Formula & Symmetry & System & lab value & Theory & Result \\
\hline
Ge4SeSn2Te5 & Pm & neutral vacant Te site (site 5 of 5), 48-atom simulation cell & - & SCAN+rVV10 & theoretical E_LUMO − E_HOMO 0.000 eV \\
spinel ZnGa2O4 & Fd-3m & Cd substituting for Zn, 1 in 8 & - & r2SCAN0 & theoretical widest band gap in the vicinity of the Fermi level 5.560 eV; theoretical E_LUMO − E_HOMO 5.560 eV \\
CoFe6Pt & Pmmm & Ni substituting for Co, site fraction 1/4 & - & MACE-MPA-0 (machine-learned potential) & substitution energy 0.16 eV \\
Ta2WTiC4 & I-4m2 & (100) surface, 6.6 Å film & - & HSE06 & vacuum work function 3.51 eV \\
anatase O2Ti & - & H substituting for O, x_H = 12.5% & undoped O2Ti (anatase, I41/amd): band gap 3.2 eV & DD-RSH-CAM & theoretical widest band gap in the vicinity of the Fermi level 3.008 eV; theoretical E_LUMO − E_HOMO 0.161 eV; total magnetization of the cell 1 μB; maximum atom-resolved spin moment 0.359 μB \\
MoNb5Pt2 & P-4m2 & - & - & SevenNet-0 (machine-learned potential) & bulk modulus B_0 209 GPa \\
CuScSeSrTe2(110) & Cmcm & 7.9 Å slab & - & r²SCAN & γ_surf 0.50 J/m² \\
CdSSe2Zn2(100) & I-4m2 & 8.0 Å slab & - & r2SCAN+D4 & electron affinity (EA) 3.80 eV \\